Calculated properties

compound; space group; case; method; remark; result; observed
BaMn2P2; #139; -; revPBE; in its own antiferromagnetic order; total magnetic moment per atom 0.00 μ_B/atom; -
rock-salt AgBr; Fm-3m; -; optB86b-vdW; -; zone-centre transverse optical phonon frequency 87.0 cm-1; zone-centre TO phonon 79 cm⁻¹ (NaCl type)
double hexagonal close-packed La; -; -; revPBE; -; spin moment per La atom 0.00 Bohr magnetons; -
PbFe12O19; P63/mmc; -; r²SCANh; -; "spin moment per Fe atom 3.95 Bohr magnetons; spin moment per O atom 0.41 Bohr magnetons"; -
PbFeO(BO3); #62; -; vdW-DF-cx; -; K_0 79 GPa; -
ThCr2Si2-type BaPd2As2; -; -; GGA-PBE; -; "a-axis length 4.527 angstrom; c lattice constant 10.592 angstrom"; a = 4.489, c = 10.322 Å (ThCr2Si2-type tetragonal, single crystal, 300 K, powder X-ray diffraction)
LiF; -; -; GGA-PBEsol; of the electrons alone, at long wavelengths; "n 1.45; Δn 0.000"; refractive index 1.3915 (at 589 nm)
filled skutterudite LaRu4P12; -; -; HSEsol; -; "modulus of elasticity in shear (isotropic) 118 GPa; orientation-averaged Young's modulus 296 GPa; isotropic Poisson's ratio 0.248; elastic stiffness constant C11 348 GPa; elastic stiffness constant C12 120 GPa; elastic stiffness constant C13 120 GPa"; -
inverse spinel CoFe2O4; #74; -; PBE+U; -; V/N 10.9 Å3/atom; -
spinel ZnCr2O4; -; -; PET-OMATPES (a learned potential that was trained on r²SCAN), at its own relaxed structure and not DFT's; -; formation enthalpy -2.31 eV atom⁻¹; formation enthalpy -1554 kJ/mol, or -2.3008 eV/atom (298 K)
NaGe3P3; #26; -; r²SCAN0; -; "a-axis length 3.607 angstrom; cell length b 8.409 angstrom; c lattice constant 10.409 angstrom"; a = 3.628, b = 8.407, c = 10.332 Å (93 K, diffraction, on the paper's own axes)
K2Sn2S5; #15; -; LAK; -; calculated direct gap E_g^dir 2.20 eV; -
wurtzite BeO; P63mc; -; HSE; -; V/N 6.8 Å3/atom; volume 6.90 Å³/atom (diffraction)
half-Heusler LuPtBi; -; -; r²SCAN; -; V/N 24.2 Å3/atom; -
CoB; #62; -; GGA-PBEsol; -; spin moment per Co atom 0.00 Bohr magnetons; -
β-Ag2Te; P21/c; -; LDA; -; "a-axis length 7.729 angstrom; cell length b 4.350 angstrom; c lattice constant 8.896 angstrom; beta 122.46 degrees"; a = 8.162, b = 4.467, c = 8.973 Å (monoclinic beta phase, P21/c setting, on the paper's own axes)
Eu3Sb4S9; #62; -; PBE0; -; spin moment per Eu atom 6.91 Bohr magnetons; -
PtTe; #166; -; rev-vdW-DF2; -; "a-axis length 3.992 angstrom; c lattice constant 20.193 angstrom"; a = 3.963, c = 19.983 Å (ZrCl type, monoclinic structure described in idealised rhombohedral symmetry, hexagonal axes)
Bi2O2Se; #139; -; RPBE; of the electrons alone, at long wavelengths; "n 3.54; Δn 0.492"; -
ZrSiS; #129; -; vdW-DF3-opt2; without LO-TO splitting; highest Γ-point phonon frequency 344 cm-1; highest zone-centre phonon 347 cm⁻¹ (tetragonal PbFCl-type, single crystal, 300 K, Raman spectroscopy)
ZnSeO3; #61; -; rev-vdW-DF2; -; "a-axis length 6.249 angstrom; cell length b 12.068 angstrom; c lattice constant 7.180 angstrom"; a = 6.225, b = 11.976, c = 7.188 Å (diffraction, on the paper's own axes)
L12 FePd3; #221; -; MACE-MPA-0 (a learned potential that was trained on PBE), at its own relaxed structure and not DFT's; -; formation enthalpy -0.10 eV atom⁻¹; formation enthalpy -63.99 kJ/mol (high-temperature direct synthesis calorimetry)
ordered Ba0.6Sr0.4TiO3; #12; -; r²SCANh; of the electrons alone, at long wavelengths; "n 2.34; Δn 0.00246"; Ba0.6Sr0.4TiO3 (alloy, Pm-3m): refractive index 2.25 (film, at 800 nm, Mn-doped)
tetragonal CsAuCl3 perovskite; #139; -; LAK; -; formation enthalpy -1.38 eV atom⁻¹; -
IrSb3; #204; -; B3LYP; -; V/N 26.3 Å3/atom; volume 24.76 Å³/atom (diffraction)
orthorhombic Ba2SiO4; -; -; B3LYP; -; "a-axis length 7.568 angstrom; cell length b 5.901 angstrom; c lattice constant 10.418 angstrom"; a = 7.507, b = 5.811, c = 10.22 Å (powder XRD, on the paper's own axes)
hashemite (BaCrO4); -; r2SCAN-optimized structure; r²SCANh; -; calculated direct gap E_g^dir 4.11 eV; band gap 2.6 eV
CsSc(SeO3)2; Pnma; -; GGA-PBE; -; formation enthalpy -1.75 eV atom⁻¹; -
Cs2TlAgBr6; #225; -; BEEF-vdW; -; V/N 37.7 Å3/atom; -
Ni2HfGa; Fm-3m; -; r²SCAN; -; V/N 13.7 Å3/atom; volume 13.81 Å³/atom (diffraction)
Ca2AlTaO6; P21/c; -; r²SCAN+D3; -; "a-axis length 5.345 angstrom; cell length b 5.406 angstrom; c lattice constant 9.269 angstrom; beta 125.07 degrees"; -
Pb5(PO4)3Cl; P63/m; -; r²SCAN+D3; -; ion-clamped dielectric constant 4.13; -